Relaxed structures from a DFT study of Ba on Zr's site in ZrSiO4 (I41/amd)

They can include metastable forms and reference structures, such as a clean host or a free molecule. Learned potentials proposed many of the starting structures, and made any amorphous part.

A periodic cell (BaO64Si16Zr15, charge -2), relaxed in r2SCAN with forces of up to 0.15 eV/Å left:
96
Lattice="6.6226 -6.6226 5.988 6.6226 6.6226 5.988 -6.6226 -6.6226 5.988" pbc="T T T"
O -1.239 -1.655 2.7
O 1.239 -1.653 2.7
Si 0 -1.656 3.742
Zr 3.316 1.659 3.743
O 3.286 -2.876 4.141
O 3.289 -0.438 4.142
O 0.001 -2.896 4.783
O 0.001 -0.418 4.785
Si 3.185 -1.657 5.211
Zr 0.002 -4.957 5.256
O -4.523 -4.967 5.65
O -2.091 -4.956 5.677
O 2.094 -4.956 5.677
O 4.525 -4.964 5.65
O 2.092 1.642 5.676
O 4.525 1.652 5.65
O 1.932 -1.656 6.221
O 4.262 -1.66 6.372
Si -3.319 -4.96 6.736
Si 3.321 -4.96 6.736
Zr -0.002 -1.654 6.747
Ba 6.624 -1.652 6.737
Si 3.32 1.645 6.736
Zr 6.623 4.967 6.725
O 6.629 -4.016 7.101
O 0.001 -3.75 7.149
O 6.624 0.709 7.099
O 6.62 -6.345 7.249
O 0.001 -6.18 7.187
O 6.622 3.036 7.254
O -3.322 -6.187 7.796
O 3.323 -6.187 7.796
O -3.313 -3.756 7.823
O 3.313 -3.756 7.823
O 3.314 0.441 7.822
O 3.324 2.872 7.795
Zr -3.325 -8.281 8.208
Zr 3.325 -8.281 8.212
Si 0.001 -4.952 8.24
Zr 3.318 -1.658 8.245
Si 6.624 -5.094 8.261
Si 6.623 1.782 8.263
O -1.237 -8.279 8.582
O 1.237 -8.279 8.581
O -1.224 -1.658 8.666
O 1.223 -1.657 8.666
O 5.286 -1.657 8.932
O 7.96 -1.657 8.932
O 5.403 -4.992 9.329
O 7.843 -4.995 9.331
O -1.239 -4.903 9.277
O 1.24 -4.903 9.277
O 5.401 1.678 9.329
O 7.844 1.678 9.33
Si 0 -8.279 9.641
Zr 3.309 -4.963 9.733
Si 0 -1.657 9.729
Zr 9.938 1.649 9.728
Zr 3.306 1.651 9.73
Si 6.623 -1.657 9.819
O 3.336 -9.499 10.13
O 3.333 -7.059 10.13
O 3.247 -2.895 10.181
O 9.998 -2.896 10.181
O 3.248 -0.418 10.182
O 9.999 -0.417 10.183
O -0.001 -9.616 10.528
O 0.001 -6.941 10.527
O -0.001 -2.88 10.793
O 0 -0.434 10.793
O 6.622 -2.896 10.877
O 6.622 -0.419 10.878
Zr 0.003 -11.584 11.216
Si 3.438 -8.279 11.199
Zr 0.001 -4.974 11.213
Si 3.296 -1.657 11.221
Si 9.95 -1.657 11.22
Zr 6.621 -4.981 11.25
O 2.098 -4.969 11.638
O 4.53 -4.98 11.664
O 4.691 -8.279 12.208
O 2.092 -1.656 12.308
O 4.525 -1.656 12.272
O 8.722 -1.657 12.273
O 11.152 -1.657 12.309
O 2.361 -8.284 12.359
Si 3.303 -4.977 12.723
Zr 6.622 -1.657 12.721
O 6.624 -6.186 13.139
O 6.623 -3.754 13.176
O 3.309 -6.181 13.809
O 3.299 -3.75 13.784
Zr 3.303 -8.278 14.233
Si 6.623 -4.984 14.227
O 5.384 -5.032 15.266
O 7.862 -5.031 15.266

A periodic cell (BaO64Si16Zr15, atomic moments summing to 1.8 μB), relaxed in r2SCAN with forces of up to 0.19 eV/Å left:
96
Lattice="6.6226 -6.6226 5.988 6.6226 6.6226 5.988 -6.6226 -6.6226 5.988" pbc="T T T"
O -1.223 -1.657 2.679
O 1.224 -1.656 2.68
Si 0 -1.657 3.742
Zr 3.317 1.661 3.741
O 3.294 -2.876 4.136
O 3.295 -0.436 4.136
O 0 -2.881 4.805
O 0 -0.434 4.805
Si 3.209 -1.656 5.188
Zr 0 -4.965 5.27
O -4.534 -4.959 5.651
O -2.097 -4.951 5.674
O 2.099 -4.951 5.673
O 4.536 -4.958 5.651
O 2.098 1.638 5.673
O 4.535 1.646 5.651
O 2.001 -1.656 6.261
O 4.3 -1.656 6.37
Si -3.324 -4.956 6.736
Si 3.325 -4.955 6.735
Zr -0.001 -1.654 6.735
Ba 6.623 -1.661 6.742
Si 3.324 1.642 6.735
Zr 6.624 4.966 6.735
O 6.627 -3.981 7.103
O 0.001 -3.739 7.15
O 6.622 0.667 7.101
O 6.623 -6.278 7.212
O 0.001 -6.178 7.18
O 6.623 2.965 7.212
O -3.328 -6.182 7.799
O 3.328 -6.181 7.798
O -3.32 -3.745 7.821
O 3.321 -3.745 7.821
O 3.321 0.432 7.821
O 3.329 2.867 7.798
Zr -3.316 -8.28 8.196
Zr 3.317 -8.279 8.202
Si 0 -4.949 8.229
Si 6.624 -5.071 8.286
Zr 3.293 -1.657 8.285
Si 6.623 1.757 8.284
O -1.237 -8.278 8.586
O 1.238 -8.278 8.585
O -1.215 -1.657 8.658
O 1.215 -1.656 8.658
O 5.307 -1.657 8.899
O 7.939 -1.656 8.898
O 5.402 -4.985 9.335
O 7.845 -4.987 9.337
O -1.231 -4.91 9.281
O 1.232 -4.909 9.28
O 5.401 1.671 9.335
O 7.844 1.671 9.335
Si 0.001 -8.279 9.631
Zr 3.308 -4.962 9.732
Si 0 -1.657 9.73
Zr 9.94 1.65 9.728
Zr 3.305 1.65 9.731
Si 6.623 -1.657 9.827
O 3.33 -9.5 10.124
O 3.329 -7.057 10.124
O 3.252 -2.886 10.178
O 9.993 -2.887 10.178
O 3.253 -0.426 10.178
O 9.993 -0.426 10.178
O 0 -9.594 10.56
O 0.001 -6.964 10.561
O -0.001 -2.872 10.801
O 0 -0.441 10.801
O 6.623 -2.893 10.874
O 6.623 -0.421 10.874
Zr 0.002 -11.61 11.175
Si 3.414 -8.279 11.174
Zr 0.001 -4.947 11.174
Si 3.293 -1.656 11.231
Si 9.953 -1.657 11.23
Zr 6.621 -4.973 11.261
O 2.087 -4.977 11.64
O 4.525 -4.984 11.661
O 4.621 -8.278 12.248
O 2.082 -1.656 12.309
O 4.523 -1.656 12.278
O 8.724 -1.657 12.279
O 11.163 -1.657 12.31
O 2.323 -8.282 12.356
Si 3.299 -4.98 12.724
Zr 6.621 -1.657 12.724
O 6.624 -6.196 13.139
O 6.624 -3.757 13.169
O 3.301 -6.191 13.808
O 3.294 -3.755 13.787
Si 6.623 -4.986 14.217
Zr 3.33 -8.278 14.272
O 5.392 -5.026 15.27
O 7.854 -5.026 15.27

A periodic cell (BaO64Si16Zr15, charge -1, atomic moments summing to 0.9 μB), relaxed in r2SCAN with forces of up to 0.43 eV/Å left:
96
Lattice="6.6226 -6.6226 5.988 6.6226 6.6226 5.988 -6.6226 -6.6226 5.988" pbc="T T T"
O -1.227 -1.656 2.687
O 1.235 -1.654 2.684
Si 0.005 -1.658 3.738
Zr 3.32 1.655 3.737
O 3.289 -2.877 4.137
O 3.293 -0.438 4.138
O 0.008 -2.891 4.788
O 0.007 -0.427 4.791
Si 3.2 -1.658 5.2
Zr 0.005 -4.96 5.263
O -4.525 -4.965 5.648
O 4.533 -4.964 5.648
O 4.532 1.651 5.646
O -2.091 -4.955 5.672
O 2.1 -4.957 5.672
O 2.098 1.64 5.671
O 1.968 -1.657 6.241
O 4.286 -1.658 6.365
Si -3.317 -4.959 6.734
Si 3.326 -4.958 6.733
Zr 0.004 -1.657 6.734
Ba 6.622 -1.664 6.718
Si 3.325 1.642 6.731
Zr 6.63 4.967 6.734
O 6.63 -3.993 7.102
O 0.005 -3.745 7.148
O 6.615 0.682 7.099
O 6.626 -6.308 7.226
O 0.004 -6.182 7.18
O 6.628 2.997 7.23
O -3.322 -6.187 7.793
O 3.329 -6.185 7.794
O -3.311 -3.753 7.82
O 3.319 -3.752 7.819
O 3.32 0.437 7.819
O 3.33 2.868 7.793
Zr -3.316 -8.282 8.203
Zr 3.323 -8.282 8.209
Si 0.004 -4.953 8.229
Si 6.627 -5.08 8.272
Zr 3.315 -1.658 8.252
Si 6.625 1.766 8.272
O -1.234 -8.281 8.58
O 1.241 -8.281 8.579
O -1.214 -1.659 8.659
O 1.224 -1.658 8.661
O 5.302 -1.658 8.914
O 7.955 -1.658 8.917
O 5.406 -4.99 9.331
O 7.848 -4.989 9.331
O -1.229 -4.907 9.277
O 1.238 -4.907 9.276
O 5.405 1.673 9.331
O 7.847 1.667 9.329
Si 0.004 -8.28 9.632
Zr 3.312 -4.967 9.729
Si 0.004 -1.657 9.728
Zr 3.31 1.651 9.729
Zr 9.941 1.652 9.727
Si 6.627 -1.659 9.822
O 3.34 -9.503 10.123
O 3.335 -7.059 10.126
O 3.253 -2.891 10.174
O 10.001 -2.892 10.177
O 3.254 -0.425 10.175
O 10.003 -0.424 10.177
O 0.004 -9.606 10.541
O 0.004 -6.953 10.54
O 0.003 -2.876 10.796
O 0.004 -0.438 10.796
O 6.627 -2.896 10.875
O 6.626 -0.422 10.875
Zr 0.003 -11.593 11.195
Si 3.432 -8.283 11.184
Zr 0.003 -4.965 11.189
Si 3.299 -1.658 11.222
Si 9.956 -1.658 11.224
Zr 6.624 -4.979 11.253
O 2.096 -4.975 11.637
O 4.529 -4.984 11.661
O 4.666 -8.279 12.219
O 2.092 -1.658 12.304
O 4.527 -1.659 12.273
O 8.727 -1.658 12.274
O 11.163 -1.659 12.308
O 2.352 -8.293 12.355
Si 3.303 -4.981 12.723
Zr 6.625 -1.658 12.722
O 6.627 -6.193 13.137
O 6.626 -3.757 13.168
O 3.308 -6.19 13.806
O 3.3 -3.754 13.783
Zr 3.322 -8.283 14.246
Si 6.626 -4.986 14.218
O 5.393 -5.031 15.266
O 7.859 -5.03 15.266

A periodic cell (BaO168Si42Zr41, charge -2), relaxed in r2SCAN:
252
Lattice="-13.2452 0 5.988 -6.6226 -13.2452 0 3.3113 3.3113 14.9701" pbc="T T T"
O -4.231 -8.283 0.396
Si -3.316 -4.971 0.748
O -6.622 -10.67 1.107
O 0 0.217 1.275
O -9.911 -12.814 1.813
O -3.297 -6.171 1.844
O -3.333 -3.743 1.814
Zr -3.312 -1.655 2.247
Si -6.62 -11.756 2.264
Si -6.629 -4.8 2.262
O -1.236 -1.739 2.69
O -5.388 -1.569 2.691
O -5.269 -8.283 2.949
O -7.954 -8.279 2.951
O -12.024 -11.6 3.315
O -7.835 -11.644 3.345
O -7.844 -4.908 3.343
O -5.412 -4.913 3.34
Zr -9.932 -11.588 3.747
Zr -9.94 -4.968 3.745
Zr -3.321 -4.969 3.745
Si -6.619 -1.613 3.745
Si -6.611 -8.281 3.832
O -9.99 -9.52 4.208
O -9.991 -7.035 4.211
O -3.231 -7.038 4.213
O -9.931 -2.873 4.16
O -3.327 -2.878 4.173
O -3.296 -0.434 4.172
O -13.159 -9.508 4.797
O -13.16 -7.049 4.797
O -6.621 -2.845 4.807
O -0.007 -0.465 4.809
O -6.623 -0.414 4.84
O -6.608 -9.514 4.901
O -6.609 -7.046 4.898
Zr -13.238 -11.577 5.246
Si -9.916 -8.279 5.245
Zr -13.244 -4.988 5.234
Zr -6.633 -4.96 5.247
Si -9.935 -1.661 5.239
Si -3.314 -1.655 5.239
Zr -6.621 -11.598 5.252
O -17.757 -11.607 5.643
O -15.325 -11.576 5.678
O -11.152 -11.609 5.672
O -8.71 -11.585 5.676
O -8.722 -4.963 5.673
O -4.541 -4.967 5.671
O -11.16 -4.945 5.672
O -2.095 -4.948 5.674
O -15.119 -8.282 6.207
O -11.111 -8.282 6.347
O -8.696 -8.28 6.318
O -4.509 -8.281 6.322
O -11.15 -1.689 6.313
O -8.716 -1.658 6.311
O -2.096 -1.662 6.314
O -4.533 -1.649 6.312
Si -16.556 -11.59 6.738
Si -9.932 -11.589 6.739
Si -9.941 -4.965 6.741
Si -3.321 -4.964 6.736
Zr -13.249 -1.729 6.725
Zr -6.629 -1.645 6.73
Zr -13.175 -8.29 6.751
Zr -6.609 -8.281 6.762
O -13.216 -10.38 7.168
O -6.618 -10.379 7.193
O -13.224 -6.21 7.168
O -6.641 -6.182 7.184
O -13.256 -3.79 7.155
O -6.644 -3.738 7.153
O -6.625 0.431 7.174
O 0 0.427 7.162
O -16.536 -10.393 7.837
O -9.929 -10.374 7.817
O -9.938 -6.186 7.813
O -3.32 -6.188 7.802
O -9.933 -3.752 7.819
O -3.328 -3.741 7.803
O -9.944 0.424 7.8
O -3.309 0.437 7.808
Si -13.24 -11.595 8.241
Zr -9.918 -8.279 8.239
Zr -3.301 -8.284 8.235
Si -13.25 -4.995 8.236
Si -6.645 -4.953 8.231
Zr -9.945 -1.66 8.234
Zr -3.317 -1.65 8.232
Si 0.003 1.64 8.244
Zr -16.545 -8.282 8.256
O -14.443 -8.291 8.658
O -11.997 -8.29 8.694
O -7.837 -8.28 8.665
O -5.396 -8.286 8.667
O -12.017 -1.739 8.682
O -7.851 -1.658 8.652
O -1.224 -1.652 8.655
O -5.412 -1.65 8.654
O -18.648 -11.651 9.332
O -14.458 -11.596 9.312
O -12.021 -11.593 9.312
O -14.467 -4.973 9.309
O -12.032 -4.98 9.304
O -7.857 -4.954 9.312
O -5.419 -4.949 9.283
O -1.218 1.634 9.312
O 1.223 1.642 9.312
Zr -16.554 -11.589 9.736
Zr -9.931 -11.588 9.73
Si -13.239 -8.29 9.738
Si -6.618 -8.285 9.735
Zr -9.947 -4.963 9.737
Zr -3.327 -4.965 9.709
Si -13.251 -1.695 9.732
Si -6.633 -1.65 9.724
Si -0.003 -1.653 9.726
O -3.314 -7.072 10.148
O -3.319 -2.859 10.146
O -9.928 -0.44 10.149
O -3.316 -0.425 10.129
O -16.474 -9.523 10.203
O -9.913 -9.498 10.161
O -9.922 -7.057 10.157
O -9.926 -2.878 10.165
O -13.244 -9.507 10.813
O -6.639 -9.51 10.796
O -13.248 -7.068 10.808
O -6.62 -7.06 10.795
O -13.25 -2.897 10.822
O -6.631 -2.868 10.794
O -6.644 -0.43 10.793
O 0.018 -0.433 10.795
Si -16.53 -8.28 11.239
Si -9.927 -8.276 11.229
Si -3.31 -8.298 11.217
Zr -13.259 -4.976 11.224
Zr -6.637 -4.962 11.215
Si -9.934 -1.652 11.227
Si -3.316 -1.635 11.216
Zr -6.624 1.649 11.231
Zr 0.003 1.65 11.232
O -11.18 -4.967 11.628
O -4.554 -4.966 11.569
O -2.09 -4.966 11.57
O -4.531 1.661 11.649
O -2.092 1.656 11.648
O 2.095 1.657 11.649
O -17.772 -11.6 11.661
O -15.33 -11.615 11.662
O -8.746 -4.965 11.66
O -4.552 -8.359 12.255
O -15.321 -8.279 12.329
O -11.155 -8.283 12.287
O -8.712 -8.267 12.304
O -11.16 -1.638 12.29
O -8.721 -1.648 12.305
O -4.557 -1.574 12.255
O -2.074 -1.577 12.255
Si -3.322 -4.966 12.639
Zr -13.237 -8.285 12.73
Zr -6.618 -8.278 12.722
Si -9.979 -4.96 12.72
Zr -13.247 -1.663 12.718
Zr -6.623 -1.653 12.719
Zr -0.007 -1.658 12.72
Si -9.929 1.646 12.727
Si -3.311 1.667 12.723
O -13.248 -10.371 13.15
O -6.632 -10.374 13.145
O -13.25 -6.191 13.143
O -6.677 -6.182 13.119
O -13.247 -3.749 13.148
O -6.677 -3.746 13.118
O -6.63 0.441 13.149
O 0.007 0.439 13.144
O -3.319 -6.311 13.518
O -3.32 -3.62 13.517
O -16.55 -10.377 13.794
O -9.935 -10.339 13.772
O -10.025 -6.191 13.773
O -10.026 -3.728 13.77
O -9.936 0.431 13.804
O -3.312 0.46 13.8
Zr -9.935 -8.252 14.218
Zr -3.309 -8.286 14.202
Si -13.268 -4.97 14.211
Si -6.785 -4.964 14.197
Zr -9.941 -1.66 14.221
Zr -3.316 -1.645 14.198
Si -6.624 1.657 14.224
Si -0.001 1.655 14.221
O -12.026 -8.279 14.639
O -5.421 -8.296 14.62
O -12.034 -1.651 14.637
O -5.426 -1.634 14.618
O -1.205 -1.636 14.622
O -14.459 -8.285 14.653
O -7.85 -8.261 14.656
O -7.856 -1.665 14.656
O -8.062 -4.96 15.175
O -14.492 -4.97 15.261
O -12.068 -4.968 15.302
O 1.216 1.629 15.291
O -7.844 1.655 15.293
O -5.407 1.68 15.292
O -1.218 1.681 15.291
O -5.697 -4.966 15.353
Si -13.238 -8.281 15.72
Si -6.619 -8.275 15.719
Zr -9.998 -4.954 15.73
Ba -3.306 -4.966 15.72
Si -6.624 -1.653 15.717
Zr -9.93 1.651 15.717
Zr -3.31 1.731 15.709
O -16.552 -9.509 16.118
O -9.94 -9.453 16.135
O -9.958 -7.039 16.149
O -9.963 -2.862 16.14
O -3.32 -2.573 16.073
O -9.943 -0.431 16.145
O -3.315 -0.214 16.245
O -13.225 -9.5 16.789
O -13.244 -7.059 16.784
O -6.636 -7.074 16.813
O -13.254 -2.873 16.781
O -6.637 -2.853 16.812
O -6.611 -0.422 16.779
Si -9.937 -8.252 17.224
Zr -13.258 -4.967 17.209
Zr -6.615 -4.964 17.232
Si -9.942 -1.648 17.217
Zr -6.611 1.661 17.218
O -8.707 -4.96 17.613
O -8.71 1.654 17.635
O -11.15 -4.96 17.671
O -4.539 1.742 17.662
O -15.315 -8.352 18.246
O -11.152 -8.267 18.299
O -11.158 -1.66 18.291
O -8.716 -1.638 18.279
Zr -13.247 -8.281 18.713
Si -9.897 -4.966 18.71
Si -9.929 1.648 18.709
O -13.202 -6.186 19.114
O -13.204 -3.75 19.116
O -6.627 2.874 19.145
O -9.934 0.411 19.762
O -9.931 2.855 19.788
Si -13.083 -4.969 20.193
O -12.02 -1.674 20.643

A periodic cell (BaO64Si16Zr15, net moment 2 μB), relaxed in HSE06 with forces of up to 0.15 eV/Å left:
96
Lattice="6.6226 -6.6226 5.988 6.6226 6.6226 5.988 -6.6226 -6.6226 5.988" pbc="T T T"
O -1.219 -1.657 2.674
O 1.22 -1.657 2.675
Si 0 -1.657 3.742
Zr 3.316 1.66 3.741
O 3.298 -2.873 4.133
O 3.298 -0.44 4.133
O 0 -2.876 4.809
O 0 -0.437 4.809
Si 3.214 -1.656 5.186
Zr 0 -4.966 5.271
O -4.532 -4.955 5.644
O 4.533 -4.955 5.644
O 4.533 1.642 5.644
O -2.103 -4.951 5.67
O 2.104 -4.951 5.668
O 2.104 1.637 5.669
O 2.017 -1.656 6.271
O 4.307 -1.656 6.377
Si -3.326 -4.953 6.736
Si 3.327 -4.952 6.736
Zr 0 -1.657 6.728
Ba 6.624 -1.659 6.742
Si 3.327 1.64 6.735
Zr 6.623 4.966 6.743
O 6.625 -3.973 7.095
O 0.001 -3.741 7.141
O 6.623 0.659 7.095
O 6.622 -6.262 7.201
O 0.001 -6.171 7.172
O 6.623 2.949 7.202
O -3.328 -6.176 7.803
O 3.329 -6.175 7.803
O -3.324 -3.747 7.827
O 3.324 -3.747 7.827
O 3.324 0.434 7.827
O 3.329 2.862 7.802
Zr -3.313 -8.279 8.197
Zr 3.314 -8.279 8.201
Si 0 -4.947 8.224
Si 6.623 -5.064 8.286
Zr 3.297 -1.656 8.3
Si 6.623 1.751 8.286
O -1.23 -8.279 8.58
O 1.23 -8.279 8.58
O -1.212 -1.657 8.654
O 1.212 -1.657 8.654
O 5.308 -1.657 8.893
O 7.938 -1.656 8.893
O 5.405 -4.981 9.338
O 7.84 -4.983 9.339
O -1.226 -4.906 9.282
O 1.227 -4.906 9.281
O 5.405 1.669 9.338
O 7.841 1.669 9.339
Si 0.001 -8.279 9.636
Zr 3.307 -4.962 9.731
Si 0 -1.656 9.729
Zr 3.307 1.65 9.731
Zr 9.939 1.65 9.728
Si 6.623 -1.657 9.822
O 3.326 -9.497 10.121
O 3.325 -7.061 10.121
O 3.249 -2.883 10.178
O 9.997 -2.883 10.178
O 3.249 -0.43 10.178
O 9.997 -0.43 10.178
O 0 -9.593 10.567
O 0 -6.965 10.567
O 0 -2.869 10.805
O 0 -0.444 10.805
O 6.623 -2.886 10.879
O 6.623 -0.427 10.879
Zr 0.001 -11.606 11.16
Si 3.408 -8.279 11.173
Zr 0.001 -4.952 11.161
Si 3.291 -1.657 11.236
Si 9.955 -1.656 11.236
Zr 6.622 -4.969 11.26
O 2.09 -4.981 11.633
O 4.519 -4.985 11.657
O 4.605 -8.279 12.259
O 2.084 -1.656 12.318
O 4.515 -1.657 12.287
O 8.731 -1.656 12.288
O 11.161 -1.656 12.319
O 2.316 -8.28 12.364
Si 3.296 -4.983 12.724
Zr 6.622 -1.657 12.723
O 6.623 -6.195 13.129
O 6.623 -3.764 13.16
O 3.298 -6.19 13.815
O 3.294 -3.76 13.791
Si 6.623 -4.988 14.211
Zr 3.326 -8.279 14.287
O 5.397 -5.03 15.269
O 7.849 -5.03 15.269

A periodic cell (BaO64Si16Zr15, charge -1, net moment 1 μB), relaxed in HSE06:
96
Lattice="6.6226 -6.6226 5.988 6.6226 6.6226 5.988 -6.6226 -6.6226 5.988" pbc="T T T"
O -1.211 -1.657 2.661
O 1.219 -1.658 2.66
Si 0.004 -1.658 3.738
Zr 3.319 1.657 3.741
O 3.282 -2.874 4.133
O 3.277 -0.444 4.131
O 0.005 -2.898 4.773
O 0.005 -0.418 4.773
Si 3.189 -1.657 5.21
Zr 0.005 -4.962 5.268
O -4.526 -4.959 5.642
O 4.538 -4.956 5.645
O 4.534 1.643 5.641
O -2.097 -4.959 5.668
O 2.108 -4.961 5.666
O 2.105 1.642 5.668
O 1.941 -1.662 6.227
O 4.269 -1.647 6.37
Si -3.321 -4.961 6.732
Si 3.33 -4.96 6.732
Zr 0.004 -1.658 6.742
Si 3.329 1.644 6.731
Zr 6.627 4.966 6.737
Ba 6.628 -1.655 6.75
O 6.639 -3.981 7.091
O 0.004 -3.755 7.139
O 6.612 0.667 7.091
O 6.624 -6.266 7.206
O 0.005 -6.179 7.176
O 6.63 2.953 7.207
O -3.327 -6.185 7.796
O 3.333 -6.182 7.799
O -3.308 -3.764 7.828
O 3.319 -3.759 7.824
O 3.317 0.447 7.827
O 3.334 2.867 7.796
Zr -3.315 -8.282 8.208
Zr 3.323 -8.281 8.207
Si 0.005 -4.954 8.224
Zr 3.318 -1.656 8.246
Si 6.627 -5.066 8.284
Si 6.626 1.752 8.285
O -1.227 -8.282 8.582
O 1.235 -8.281 8.581
O -1.214 -1.659 8.664
O 1.222 -1.658 8.664
O 5.295 -1.659 8.926
O 7.959 -1.658 8.927
O 5.408 -4.97 9.332
O 7.845 -4.974 9.334
O -1.22 -4.914 9.282
O 1.23 -4.912 9.281
O 5.409 1.66 9.335
O 7.846 1.653 9.332
Si 0.004 -8.281 9.639
Zr 3.311 -4.965 9.729
Si 0.004 -1.658 9.728
Zr 3.311 1.65 9.728
Zr 9.942 1.648 9.729
Si 6.627 -1.659 9.822
O 3.355 -9.496 10.118
O 3.346 -7.065 10.121
O 3.246 -2.895 10.178
O 10.006 -2.893 10.177
O 3.248 -0.423 10.176
O 10.008 -0.422 10.178
O 0.004 -9.598 10.563
O 0.005 -6.964 10.562
O 0.004 -2.872 10.806
O 0.004 -0.444 10.806
O 6.626 -2.89 10.886
O 6.626 -0.426 10.885
Zr 0.005 -11.603 11.162
Si 3.442 -8.282 11.197
Zr 0.003 -4.959 11.162
Si 3.295 -1.659 11.221
Si 9.958 -1.658 11.222
Zr 6.626 -4.977 11.256
O 2.092 -4.983 11.633
O 4.522 -4.98 11.654
O 4.692 -8.274 12.212
O 2.089 -1.658 12.31
O 4.516 -1.659 12.283
O 8.737 -1.657 12.283
O 11.164 -1.658 12.311
O 2.363 -8.298 12.36
Si 3.3 -4.98 12.72
Zr 6.626 -1.658 12.719
O 6.627 -6.184 13.128
O 6.626 -3.761 13.164
O 3.311 -6.181 13.812
O 3.297 -3.758 13.787
Zr 3.314 -8.283 14.236
Si 6.626 -4.985 14.213
O 5.401 -5.026 15.269
O 7.851 -5.025 15.271

A periodic cell (BaO64Si16Zr15, charge -2), relaxed in HSE06:
96
Lattice="6.6226 -6.6226 5.988 6.6226 6.6226 5.988 -6.6226 -6.6226 5.988" pbc="T T T"
O -1.237 -1.655 2.698
O 1.237 -1.654 2.697
Si 0 -1.656 3.742
Zr 3.315 1.658 3.742
O 3.287 -2.874 4.14
O 3.289 -0.44 4.141
O 0.001 -2.893 4.785
O 0 -0.42 4.787
Si 3.185 -1.657 5.214
Zr 0 -4.955 5.256
O -4.519 -4.967 5.645
O 4.521 -4.965 5.646
O 4.521 1.653 5.645
O -2.096 -4.957 5.672
O 2.097 -4.957 5.671
O 2.097 1.643 5.671
O 1.932 -1.656 6.223
O 4.258 -1.66 6.38
Si -3.319 -4.96 6.736
Si 3.319 -4.96 6.736
Zr 0 -1.657 6.747
Ba 6.624 -1.654 6.737
Si 3.32 1.647 6.735
Zr 6.623 4.967 6.725
O 6.627 -4.02 7.092
O 0.001 -3.754 7.143
O 6.624 0.709 7.091
O 6.621 -6.346 7.248
O 0.001 -6.176 7.179
O 6.623 3.037 7.252
O -3.322 -6.183 7.801
O 3.323 -6.182 7.801
O -3.313 -3.76 7.827
O 3.312 -3.76 7.827
O 3.314 0.446 7.825
O 3.323 2.869 7.8
Zr -3.324 -8.279 8.214
Zr 3.324 -8.28 8.215
Si 0 -4.953 8.236
Si 6.623 -5.093 8.257
Zr 3.318 -1.656 8.253
Si 6.623 1.781 8.258
O -1.232 -8.28 8.577
O 1.232 -8.28 8.577
O -1.221 -1.657 8.663
O 1.221 -1.657 8.664
O 5.286 -1.657 8.931
O 7.96 -1.657 8.932
O 5.406 -4.991 9.33
O 7.84 -4.993 9.331
O -1.235 -4.905 9.279
O 1.235 -4.904 9.279
O 5.406 1.678 9.33
O 7.841 1.678 9.331
Si 0 -8.28 9.642
Zr 3.308 -4.964 9.731
Si 0 -1.657 9.73
Zr 3.309 1.65 9.73
Zr 9.938 1.65 9.729
Si 6.623 -1.657 9.818
O 3.336 -9.497 10.128
O 3.334 -7.062 10.129
O 3.248 -2.892 10.181
O 9.997 -2.892 10.18
O 3.249 -0.421 10.181
O 9.998 -0.421 10.181
O 0 -9.616 10.529
O 0 -6.942 10.527
O 0 -2.877 10.796
O 0 -0.436 10.796
O 6.623 -2.889 10.882
O 6.623 -0.424 10.883
Zr 0.001 -11.584 11.208
Si 3.437 -8.28 11.202
Zr 0.001 -4.974 11.208
Zr 6.623 -4.98 11.245
Si 3.297 -1.657 11.224
Si 9.949 -1.657 11.224
O 2.103 -4.969 11.633
O 4.526 -4.98 11.66
O 4.691 -8.278 12.209
O 2.097 -1.656 12.315
O 4.519 -1.657 12.281
O 8.726 -1.656 12.281
O 11.148 -1.657 12.316
O 2.365 -8.283 12.368
Si 3.304 -4.976 12.724
Zr 6.623 -1.657 12.723
O 6.623 -6.182 13.133
O 6.623 -3.76 13.167
O 3.309 -6.178 13.814
O 3.3 -3.754 13.788
Zr 3.304 -8.28 14.24
Si 6.623 -4.982 14.224
O 5.387 -5.03 15.267
O 7.859 -5.03 15.267
